Simulation summary

PBE+D3 gives rhombohedral AlGaO3 (space group R3m, #160) (ε_biax = +2% in the (0001) plane) a theoretical minimum direct energy gap of 2.468 eV. When AlGaO3 (alloy, R-3c) is measured, the band gap is 6.45 eV (film, XPS energy-loss onset). MACE-MPA-0+D3(BJ) (machine-learned potential) gives SrSnO3 (space group P4/mbm) (-0.75% biaxial strain in the (001) plane) an E_strained − E_unstrained of 1.278 meV atom⁻¹ and a mean in-plane stress σ∥ (positive = tensile) of -2.065 GPa. DFT-PBEsol predicts that rhombohedral As2GaIn (space group R-3m, #166) has a DOS within ~0.2 eV of EF of 0.536 states/eV per atom, an isotropically averaged Drude plasma energy of 7.499 eV, an unscreened plasma energy in the basal plane of 7.486 eV, a Drude plasma frequency for light polarized along c of 7.525 eV, an orientationally averaged ρλ figure of merit of 8.374 10⁻¹⁶ Ω m² and a ρ0λ within the basal plane of 8.344 10⁻¹⁶ Ω m². DFT-HSE06 gives rhombohedral KLiO6Ta2 (space group R3, #146) (ε_biax = -0.75% in the (0001) plane) a theoretical minimum direct energy gap of 4.419 eV.